DFT results

## Heusler Ni2TiAl
r2SCAN+D3 results
a-axis length: 5.814 Å
lab value: a = 5.865 Å (L2_1)

## kamiokite (Fe2Mo3O8)
r2SCANh results
a-axis length: 5.749 Å
c-axis lattice parameter: 10.041 Å
lab value: a = 5.782, c = 10.053 Å (kamiokite)

## CsBiGeS4 (P21/c)
LAK results
a-axis length: 6.795 Å
b: 7.133 Å
c-axis lattice parameter: 19.400 Å
β angle: 112.69 °

## CsSc(SeO3)2 (Pnma)
hybrid DFT (HSE06) results
a-axis length: 17.929 Å
b: 5.615 Å
c-axis lattice parameter: 7.106 Å
lab value: a = 17.48, b = 5.604, c = 6.992 Å (298 K, diffraction, on the paper's own axes)

## monoclinic HfO2 (P21/c)
hybrid DFT (HSE06) results
a-axis length: 5.113 Å
b: 5.163 Å
c-axis lattice parameter: 5.285 Å
β angle: 99.60 °
lab value: a = 5.116, b = 5.172, c = 5.295 Å (on the paper's own axes)

## Tl6SeI4 (P4/mnc)
SCAN results
a-axis length: 9.286 Å
c-axis lattice parameter: 9.766 Å
lab value: a = 9.18, c = 9.68 Å

## Pd2ZrSn (Fm-3m)
revPBE results
a-axis length: 6.673 Å
lab value: a = 6.561 Å (cubic MnCu2Al-type full Heusler, 300 K, powder XRD)

## C15 TaV2 (Fd-3m)
r2SCAN+D4 results
a-axis length: 7.088 Å
lab value: a = 7.16 Å (diffraction)

## ZnAl2O4 spinel
RPBE results
a-axis length: 8.243 Å
lab value: a = 8.086 Å (spinel, X-ray diffraction)

## NbI5 (P-1)
LAK results
a-axis length: 7.262 Å
b: 7.849 Å
c-axis lattice parameter: 10.683 Å
unit cell angle ∠(b, c): 108.81 °
β angle: 91.30 °
γ: 116.09 °
lab value: a = 7.591, b = 10.322, c = 6.977 Å (X-ray diffraction, on the paper's own axes)

## CdI2-type MgI2
DFT (PBEsol) results
a-axis length: 4.129 Å
c-axis lattice parameter: 7.026 Å
lab value: a = 4.14, c = 6.9 Å (CdI2 type)

## rock-salt LiBr (Fm-3m)
hybrid DFT (HSE06) results
a-axis length: 5.481 Å
lab value: a = 5.49 Å (NaCl structure, x-ray diffraction)

## rock-salt LaP (Fm-3m)
revTPSS results
a-axis length: 6.035 Å
lab value: a = 6.035 Å (B1)

## TiS3 (P21/m)
DFT (PBE) results
a-axis length: 5.032 Å
c-axis lattice parameter: 9.711 Å
β angle: 94.58 °
lab value: a = 4.948, b = 3.379, c = 8.748 Å (single crystal, single-crystal X-ray diffraction, on the paper's own axes)

## BN (F-43m)
vdW-DF2 results
a-axis length: 3.658 Å
lab value: a = 3.62 Å (zincblende, 298 K)

## SbAs (R3m)
DFT (PBEsol) results
a-axis length: 4.061 Å
c-axis lattice parameter: 10.523 Å
lab value: a = 4.066, c = 10.889 Å (single crystal, 295 K, single-crystal X-ray diffraction)

## H4B2O4 (P21/c)
rVV10 results
a-axis length: 7.284 Å
b: 7.658 Å
c-axis lattice parameter: 6.924 Å
β angle: 114.80 °

## chalcopyrite CdSnP2 (I-42d)
revPBE+D3 results
a-axis length: 5.883 Å
c-axis lattice parameter: 11.486 Å
lab value: a = 5.9, c = 11.52 Å

## AsI3 (R-3)
revPBE+D3 results
remark: it relaxed far from the starting structure
a-axis length: 7.021 Å
c-axis lattice parameter: 19.800 Å
lab value: a = 7.248, c = 21.548 Å (rhombohedral)

## crednerite CuMnO2
HSE06+D3 results
a-axis length: 5.559 Å
b: 2.855 Å
c-axis lattice parameter: 5.854 Å
β angle: 103.70 °
lab value: a = 5.592, b = 2.883, c = 5.892 Å (on the paper's own axes)

## magnesite (MgCO3)
r2SCAN+rVV10 results
a-axis length: 4.626 Å
c-axis lattice parameter: 14.848 Å
lab value: a = 4.635, c = 15.034 Å (magnesite, 298 K, X-ray powder diffraction)

## ErVO4 (I41/amd)
PBE0 results
a-axis length: 7.065 Å
c-axis lattice parameter: 6.219 Å
lab value: a = 7.1, c = 6.279 Å (zircon)

## Pb3BiV3O12 (Cc)
DFT (r2SCAN) results
a-axis length: 10.797 Å
b: 15.262 Å
c-axis lattice parameter: 9.342 Å

## KEuGeS4 (P21)
HSEsol results
a-axis length: 6.539 Å
b: 6.652 Å
c-axis lattice parameter: 8.579 Å
β angle: 107.17 °